Benchmark for C10H8BrN3O2 (P-1)

### Volume
| source | value | notes |
|---|---|---|
| r²SCAN+rVV10 | 10.25 Å³/atom | calculated |
| lab | 10.80 Å³/atom | 100 K, diffraction |